| compound | space group | system | theory | remark | magnetic moment per atom [μB/atom] | measured |
|---|---|---|---|---|---|---|
| CoAgAl2 | P4/mmm | - | WC | - | 0.12 | - |
| VSnS3Se | P3m1 | - | r2SCAN+rVV10 | - | 0.17 | - |
| Fe9Pt2Ni | P4/mmm | - | PBEsol | - | 2.17 | - |
| LiLa3MnO7 | P2_1/m | - | PBE+U | - | 0.00 | - |
| Sr2MnFeO6 | P4/mmm | +1.6% biaxial strain in the (100) plane | PW91 | - | 0.71 | - |
| LaCrGe3 | P63/mmc | -3% uniaxial strain along [11-20] | PBE | - | 0.27 | unstrained LaCrGe3 (hexagonal, P63/mmc): saturation moment per atom = 0.24 μB (magnetization) |
| Fe2PtNi | Pmmm | - | r2SCAN | - | 1.77 | - |
| La2MnSb4 | P-4m2 | +3.6% shear strain between [100] and [001] | PBEsol | - | 0.00 | - |
| rhombohedral CrCl3 | R-3 | - | r2SCAN | - | 0.00 | saturation moment per atom = 0.72 μB (in a saturating field, magnetometry) |
| Cu2Mn2AsSb | P21/m | - | PBE | - | 1.23 | - |
| CrFeO3 | R3c | - | PBEsol+U | - | 0.00 | - |
| Mn3PdN | P-4m2 | - | r2SCAN | - | 0.00 | - |
| Sr5Fe2CrO10 | Fmm2 | - | PBE+U | - | 0.11 | - |
| LaAs2FeO6 | R3 | on the lattice of LaSb2FeO6 | HSE06 | - | 0.50 | - |
| K3Ni2O4 | Cmcm | - | r2SCAN | - | 0.00 | - |
| L21 Ni2MnGa | - | - | RPBE | - | 1.06 | saturation moment per atom = 1.04 μB (L21, spontaneous magnetisation at 4.2 or 5 K) |
| CuNi2O4 | Fd-3m | +0.8% biaxial strain in the (001) plane | PBEsol | - | 0.09 | - |
| Mn9FeGa16 | R3m | - | PBE | - | 0.06 | - |
| spinel ZnCr2S4 | Fd-3m | -1.5% uniaxial strain along [001], other dimensions held | PBE0 | - | 0.86 | unstrained ZnCr2S4 (Fd-3m): saturation moment per atom = 0.8571 μB (single crystal, in a saturating field, 1.5 K, pulsed-field magnetisation) |
| FeNi3B3 | Cc | +1.6% biaxial strain in the (001) plane | PBE | - | 0.18 | - |
| TaMoCo6 | P4/mmm | +1.5% biaxial strain in the (001) plane | PBE | doubtful | 0.22 | - |
| CsRbMnF6 | F-43m | - | PBE+U | - | 0.33 | - |
| EuTe | Fm-3m | - | PBE | - | 3.49 | - |
| NaSmS2 | R-3m | - | r2SCAN | - | 1.25 | - |
| ScCuCr2S4 | P4/mmm | at 2.5 GPa | PBE | - | 0.00 | - |
| RuCo3 | Pm-3m | - | PBE | - | 0.90 | - |
| PtMnO2 | P4/mmm | - | WC | - | 0.00 | - |
| LiFeZrO4 | Imma | - | PBE+U | - | 0.00 | - |
| MnFePd2 | Pmmm | - | PBEsol | - | 0.00 | - |
| Mo3ReS4Se4 | P3m1 | -2.25% biaxial strain in the (0001) plane | vdW-DF2 | - | 0.02 | - |
| SbVSe2Te2 | P2/m | +1% biaxial strain in the (100) plane | PBEsol | - | 0.00 | - |
| Sr2MgReO6 | Fm-3m | at 20 GPa | BLYP | - | 0.00 | - |